AsGa3In2P4 (Cm, No. 8), neutral In on the Ga site (site 1 of 3), supercell of 30 atoms
functional: sX-LDA
theoretical maximum bandgap in the neighbourhood of the Fermi energy: 0.751 eV
theoretical E_gap (HOMO-LUMO): 0.751 eV

FeO6RaTe (P312, No. 149), neutral vacancy on the O sublattice, supercell of 27 atoms
functional: HISS
theoretical maximum bandgap in the neighbourhood of the Fermi energy: 1.816 eV
theoretical E_gap (HOMO-LUMO): 1.816 eV
net spin magnetic moment per cell: 8 Bohr magnetons
maximum spin magnetic moment on a single atom: 3.318 Bohr magnetons

ordered HfS1.2Se0.8 (C2/m, No. 12), I dopant on a Se site (site 1 of 2), 1 in every 12 substituted
functional: HSE06+D3(BJ)
theoretical maximum bandgap in the neighbourhood of the Fermi energy: 1.560 eV
theoretical E_gap (HOMO-LUMO): 0.000 eV
lab value: undoped HfS1.2Se0.8 (alloy, CdI2-type layered hexagonal, P-3m1): band gap 1.66 eV (300 K, optical absorption)

TlSnCl3 (R-3)
functional: hybrid DFT (HSE06)
theoretical maximum bandgap in the neighbourhood of the Fermi energy: 4.086 eV
theoretical E_gap (HOMO-LUMO): 4.086 eV

ordered ZnS0.75Se0.25 (Cm, No. 8)
functional: hybrid DFT (HSE06)
theoretical maximum bandgap in the neighbourhood of the Fermi energy: 2.927 eV
theoretical E_gap (HOMO-LUMO): 2.927 eV

Mg2PbMnO6 (R3)
functional: PBEsol0
theoretical maximum bandgap in the neighbourhood of the Fermi energy: 3.444 eV
theoretical E_gap (HOMO-LUMO): 3.444 eV
maximum spin magnetic moment on a single atom: 2.793 Bohr magnetons

Cl4Cs2O2Os (I4/mmm, No. 139), S dopant on a Cl site, dopant: S, 25%
functional: DD-r2SCANH
theoretical maximum bandgap in the neighbourhood of the Fermi energy: 4.264 eV
theoretical E_gap (HOMO-LUMO): 4.264 eV
net spin magnetic moment per cell: 1 Bohr magnetons
maximum spin magnetic moment on a single atom: 0.519 Bohr magnetons

Ge3HfN8Si2 (R3m, No. 160), neutral vacancy on the N sublattice (next to 3 Ge and 1 Si), supercell of 28 atoms
functional: hybrid DFT (HSE06)
theoretical maximum bandgap in the neighbourhood of the Fermi energy: 0.942 eV
theoretical E_gap (HOMO-LUMO): 0.000 eV

AlAs7Ga5In (R3m, No. 160), neutral vacancy on the Ga sublattice (site 2 of 5), supercell of 42 atoms
functional: DFT (r2SCAN)
theoretical maximum bandgap in the neighbourhood of the Fermi energy: 0.357 eV

InGa3As4 (I-42m), Al substituting for Ga (site 2 of 2), 1 in 12
functional: hybrid DFT (HSE06)
theoretical maximum bandgap in the neighbourhood of the Fermi energy: 1.057 eV
theoretical E_gap (HOMO-LUMO): 1.057 eV
lab value: In0.25Ga0.75As (alloy, F-43m): band gap 1.18 eV (film, strained on GaAs, optical measurement)

CaGa4O7 (C2/c, No. 15), C dopant on an O site (site 2 of 4), dopant: C, 7.14%
functional: DFT (r2SCAN)
theoretical maximum bandgap in the neighbourhood of the Fermi energy: 2.431 eV
theoretical E_gap (HOMO-LUMO): 2.431 eV

Bi3SbSe3 (P2_1/m, No. 11), Ge dopant on a Bi site (next to 1 Sb and 5 Se), 1 in every 12 substituted
functional: hybrid DFT (HSE06)
remark: doubtful: the cells may differ in a second way, such as a distortion that only some of them made, so their differences needn't come from the stated change
theoretical maximum bandgap in the neighbourhood of the Fermi energy: 0.506 eV
theoretical E_gap (HOMO-LUMO): 0.000 eV

W2Mo3Se10, Te substituting for Se (site 2 of 5) in a sheet, 1 in 20
functional: LAK
theoretical maximum bandgap in the neighbourhood of the Fermi energy: 1.665 eV
theoretical E_gap (HOMO-LUMO): 1.665 eV

Ba2O5Sc2 (Cm, No. 8)
functional: hybrid DFT (HSE06)
theoretical maximum bandgap in the neighbourhood of the Fermi energy: 4.313 eV
theoretical E_gap (HOMO-LUMO): 4.313 eV

Ba2FeLaO6 (Fm-3m, No. 225)
functional: DFT (r2SCAN)
theoretical maximum bandgap in the neighbourhood of the Fermi energy: 1.018 eV
theoretical E_gap (HOMO-LUMO): 1.018 eV

ordered Mg0.5Hg0.5I (P6_3/mmc, No. 194)
functional: hybrid DFT (HSE06)
theoretical maximum bandgap in the neighbourhood of the Fermi energy: 3.590 eV
theoretical E_gap (HOMO-LUMO): 3.590 eV

ordered PbSe0.625Te0.375 (R-3m, No. 166), neutral Te on the Se site (site 3 of 3), supercell of 48 atoms
functional: DFT-LDA
theoretical maximum bandgap in the neighbourhood of the Fermi energy: 0.415 eV
theoretical E_gap (HOMO-LUMO): 0.415 eV

chalcopyrite copper gallium diselenide, Sc dopant on a Cu site, 1 in every 8 substituted
functional: TASK
theoretical maximum bandgap in the neighbourhood of the Fermi energy: 0.889 eV
theoretical E_gap (HOMO-LUMO): 0.000 eV
lab value: undoped CuGaSe2 (chalcopyrite, I-42d): band gap 1.68 eV

CaHf4O12Sr3 (Pm, No. 6), H dopant on an O site (site 2 of 8), 1 in every 24 substituted
functional: DFT (PBEsol)
theoretical maximum bandgap in the neighbourhood of the Fermi energy: 4.285 eV
theoretical E_gap (HOMO-LUMO): 0.000 eV

ScGa2AlN4 (P-4m2), neutral Sc-on-Al antisite, 32-atom cell
functional: DD-RSH-CAM
theoretical maximum bandgap in the neighbourhood of the Fermi energy: 4.041 eV
theoretical E_gap (HOMO-LUMO): 4.041 eV

CaIMgSb, two-dimensional (2D) nanosheet
functional: PBEsol+D3(BJ)
theoretical maximum bandgap in the neighbourhood of the Fermi energy: 1.467 eV
theoretical E_gap (HOMO-LUMO): 1.467 eV

BrIPb (R-3m, No. 166), neutral Br interstitial, supercell of 24 atoms
functional: r2SCAN+D3(BJ)
theoretical maximum bandgap in the neighbourhood of the Fermi energy: 2.728 eV
theoretical E_gap (HOMO-LUMO): 0.000 eV

ZnVF5 (C2/c)
functional: hybrid DFT (HSE06)
remark: doubtful
theoretical maximum bandgap in the neighbourhood of the Fermi energy: 3.553 eV

BiO7Y3 (P-1, No. 2), Hf dopant on a Bi site (site 2 of 2), 1 in every 4 substituted
functional: hybrid DFT (HSE06)
theoretical maximum bandgap in the neighbourhood of the Fermi energy: 2.369 eV
theoretical E_gap (HOMO-LUMO): 2.369 eV
net spin magnetic moment per cell: 1 Bohr magnetons
maximum spin magnetic moment on a single atom: 0.472 Bohr magnetons

HgSeTeZn (P1, No. 1), Ag dopant on a Zn site (next to 2 Se and 2 Te), 1 in every 8 substituted
functional: hybrid DFT (HSE06)
theoretical maximum bandgap in the neighbourhood of the Fermi energy: 0.639 eV
theoretical E_gap (HOMO-LUMO): 0.000 eV

MnNiF6 (R-3), Sn substituting for Mn, 1 in 4
functional: PBE0
theoretical maximum bandgap in the neighbourhood of the Fermi energy: 4.205 eV
theoretical E_gap (HOMO-LUMO): 4.205 eV
net spin magnetic moment per cell: 17 Bohr magnetons
maximum spin magnetic moment on a single atom: 2.949 Bohr magnetons

ordered Hg0.5Zn0.5Te (Pmn2_1, No. 31), Sb dopant on a Te site (next to 3 Hg and 1 Zn), 1 in every 16 substituted
functional: hybrid DFT (HSE06)
theoretical maximum bandgap in the neighbourhood of the Fermi energy: 0.735 eV
theoretical E_gap (HOMO-LUMO): 0.000 eV

wolframite-type MgWO4 (P2/c), Y substituting for Mg, 1 in 4
functional: DFT-LDA
theoretical maximum bandgap in the neighbourhood of the Fermi energy: 3.282 eV
theoretical E_gap (HOMO-LUMO): 0.131 eV
lab value: undoped MgWO4 (wolframite, monoclinic, P2/c): band gap 4.06 eV

hexagonal Gd2O3 (P-3m1), Hf substituting for Gd, 1 in 12
functional: hybrid DFT (HSE06)
theoretical maximum bandgap in the neighbourhood of the Fermi energy: 5.027 eV
theoretical E_gap (HOMO-LUMO): 0.000 eV
net spin magnetic moment per cell: 78 Bohr magnetons
maximum spin magnetic moment on a single atom: 6.891 Bohr magnetons
lab value: undoped Gd2O3 (Ia-3): band gap 5.6 eV

stannite copper cadmium germanium selenide (I-42m, No. 121)
functional: hybrid DFT (HSE06)
theoretical maximum bandgap in the neighbourhood of the Fermi energy: 0.926 eV
theoretical E_gap (HOMO-LUMO): 0.926 eV
lab value: band gap 1.2 eV (tetragonal stannite, single crystal, 300 K, optical absorption)

Al7As2P5 (R3m, No. 160), Te dopant on an As site (site 1 of 2), 1 in every 8 substituted
functional: DFT-LDA
theoretical maximum bandgap in the neighbourhood of the Fermi energy: 1.283 eV
theoretical E_gap (HOMO-LUMO): 0.000 eV

gallium niobate (I-4, No. 82), Hf dopant on a Nb site, 1 in every 4 substituted
functional: DFT-LDA
theoretical maximum bandgap in the neighbourhood of the Fermi energy: 4.674 eV
theoretical E_gap (HOMO-LUMO): 0.000 eV